Simulation summary

B2 YZn in Pm-3m; DFT-LDA; V/N 21 A^3/atom; vs measured: volume = 22.56 Å³/atom (diffraction)
GaB₂N₂P in P3m1, no. 156; DFT (PBE); harmonic average of the effective mass of holes over crystal directions 0.376 mₑ
Hf₂VTiN₄ in I4/mmm, no. 139; PET-OMat-S (machine-learned potential) (remark: not the ground state); C44 95.77 GPa; νH 0.271; aggregate compressional wave velocity VP 6.460 km s⁻¹; transverse wave speed cT in a polycrystalline solid 3.621 km s⁻¹; elastic Debye temperature θD 545.0 K
zinc-blende CdS in F-43m, -1.2% biaxial strain in the (001) plane; DFT (PBEsol); density ρ 4.868 g/cc; average distance from each atom to its closest neighbor 2.521 Å; shortest Cd nearest-neighbour distance 2.521 Å; longest center-to-vertex distance in the Cd coordination polyhedron 2.521 Å; (001) out-of-plane strain 1.761 %; vs measured: unstrained CdS (sphalerite, F-43m): density = 4.826 g/cm³
δ′-NbN in P6₃/mmc, no. 194, at 4 GPa; r2SCAN meta-GGA; ρ(300 K) 17 μΩ cm; vs measured: NbN (phase not stated) at ambient pressure: resistivity = 58 μΩ cm
rock-salt ZrN, +2.4% biaxial strain in the (001) plane; DFT (PBEsol); calculated E_gap 0.0 eV; vs measured: unstrained ZrN (NaCl type, Fm-3m): band gap = 0 eV (a metal, no gap)
rock-salt MgSe in Fm3̄m, no. 225; revTPSS; E_f -1.4 eV/atom; vs measured: formation enthalpy = -293 kJ/mol, or -1.52 eV/atom (powder, tabulated experimental enthalpy)
PbTiSe3 in P4mm; DFT (PBE); DOS within ~0.2 eV of EF 0.115 states/eV per atom
TaMo₂ in I4/mmm, no. 139; r2SCAN meta-GGA; DOS within ~0.2 eV of EF 0.403 states/eV per atom; average Fermi velocity 8.135 10⁵ m/s; orientationally averaged unscreened plasma frequency 6.947 eV; basal-plane Drude plasma energy ħω_p 7.181 eV; Drude plasma frequency for light polarized along c 6.454 eV; mean ρ0 × λ over crystal directions 9.273 10⁻¹⁶ Ω m²
CsAu in Pm-3m, +0.5% biaxial strain in the (001) plane; PBEsol+D3(BJ); V/N 33 A^3/atom; vs measured: unstrained CsAu (Pm-3m): volume = 38.71 Å³/atom (diffraction)
TiZr2N3 in P-3m1; DFT (PBEsol); E_f -1.9 eV/atom
kotulskite (PdTe); rev-vdW-DF2; V/N 22 A^3/atom; vs measured: volume = 21.17 Å³/atom (diffraction)
epsilon-FeSi in P213; DFT (PBEsol) (remark: without LO-TO splitting); highest optical phonon frequency at Γ 482 cm^-1; vs measured: highest zone-centre phonon = 436 cm⁻¹ (cubic B20, Raman scattering)
zinc-blende BP in F4̄3m, no. 216, -1.5% uniaxial strain along [110]; PET-MAD-S 1.6 (machine-learned potential); V/N 12 A^3/atom; vs measured: unstrained BP (F-43m): volume = 11.77 Å³/atom (diffraction)
zinc-blende AlP, at 2 GPa; DFT (PBEsol); C44 60.29 GPa; νH 0.292; aggregate compressional wave velocity VP 8.054 km s⁻¹; transverse wave speed cT in a polycrystalline solid 4.364 km s⁻¹; elastic Debye temperature θD 534.2 K; vs measured: AlP (F-43m) at ambient pressure: Debye temperature = 687 K (300 K)
Ca₃NSb in Pm3̄m, no. 221, +2.4% uniaxial strain along [001]; DFT (PBE); strain energy per atom 4.388 meV/atom; σ_uniaxial (tensile > 0) 2.496 GPa
B₂NAs in P4̄m2, no. 115, +2% biaxial strain in the (100) plane, other dimensions held; DFT (PBE); strain energy per atom 11.94 meV/atom; average in-plane stress (tensile positive) 9.485 GPa
BaPd₂P₂ in I4/mmm, no. 139; MS2; DOS within ~0.2 eV of EF 0.392 states/eV per atom
GePbC₂ in P4̄m2, no. 115; HSE06@PBE; calculated E_gap 1.2 eV
NaNbS₂ in P6₃/mmc, no. 194, -1% uniaxial strain along [0001]; DFT (PBEsol); harmonic average of the effective mass of holes over crystal directions 0.620 mₑ
CoAgAl₃ in P3m1, no. 156; MACE-MPA-0 (machine-learned potential); C44 64.07 GPa; νH 0.277; aggregate compressional wave velocity VP 6.241 km s⁻¹; transverse wave speed cT in a polycrystalline solid 3.466 km s⁻¹; elastic Debye temperature θD 461.2 K
TiAl in P3̄m1, no. 164; DFT (PBEsol); unit cell dimension a 2.922 Å; c 8.876 Å; density ρ 3.788 g/cc; average distance from each atom to its closest neighbor 2.772 Å; vs measured: TiAl (P4/mmm): density = 3.8 g/cm³
α-Sn in Fd-3m; DFT (PBEsol); V/N 35 A^3/atom; vs measured: volume = 34.19 Å³/atom (diffraction)
TiTa2C3 in I4/mmm; RPBE; E_f -0.8 eV/atom